Crystal; Symmetry; System; Functional; Result; measured
Sn3InY2; Cmmm; -; r²SCAN+rVV10; "modulus of elasticity in shear 32 GPa; Young's modulus 82 GPa"; -
(001)-oriented Ru2Ho3Ge3 surface; Cmcm; -; RPA, on RPBE's structures; adsorption energy ΔE_ads of H at the random-phase approximation (RPA) level -0.74 eV; -
W2Nb2Ta; Cmcm; dilute Y solute; r2SCAN meta-GGA; "E_sol(Y) 2.18 eV; enthalpy of solution of Y at saturation 2.18 eV; lattice volume change per dissolved yttrium atom 8.9 Å³"; -
(0001)-oriented 1T-niobium ditelluride surface; P-3m1; -; r²SCAN+D4; surface energy γ 0.15 J m⁻²; -
(001)-oriented SnMnZnO4 surface; P4122; -; r²SCAN+U; surface energy γ 1.14 J m⁻²; -
Sn3AgTe4; P2/c; -; r²SCAN+rVV10; net magnetization 0.00 μ_B/atom; -
Hf3Ba2O8; C2/m; -; r2SCAN meta-GGA; "STH level depth 2.19 eV; hole self-trapping energy 0.815 eV"; -
famatinite (Cu3SbS4); -; -; r²SCAN+rVV10; V/N 19.1 A^3/atom; volume 19.49 Å³/atom (diffraction)
Pd2SbPo; P-6m2; (10-11) surface, another cut; r²SCAN+rVV10; surface energy γ 0.83 J m⁻²; -
(116)-oriented CoFe4V surface; P4/mmm; -; r2SCAN meta-GGA; surface energy γ 2.83 J m⁻²; -
(210)-oriented PdNbSi surface; Pnma; -; DFT-LDA; surface energy γ 2.23 J m⁻²; -
Zn15Ag2K2; R-3m; -; r2SCAN meta-GGA; "calculated density 6.56 g/cc; formation energy ΔEcp relative to the most competing phases 80 meV/atom; E_coh 1.57 eV/atom; N(EF) 0.28 per eV per atom"; -
GaTaO3; C2/m; -; r2SCAN meta-GGA; ΔHf -2.35 eV/atom; -
CrGaY2O6; P21/c; neutral V_{Cr}; r2SCAN meta-GGA; change in total supercell magnetisation on introducing a vacancy -6 μB; -
AgZn2O(BO3); P21/c; -; HSE06 hybrid DFT; "calculated min. direct gap 2.96 eV; calculated band gap in the presence of spin-orbit coupling 2.94 eV; calculated density 5.26 g/cc; formation energy ΔEcp relative to the most competing phases 15 meV/atom"; -
Cu3Zr4; I4/mmm; -; r2SCAN meta-GGA; V/N 18.2 A^3/atom; -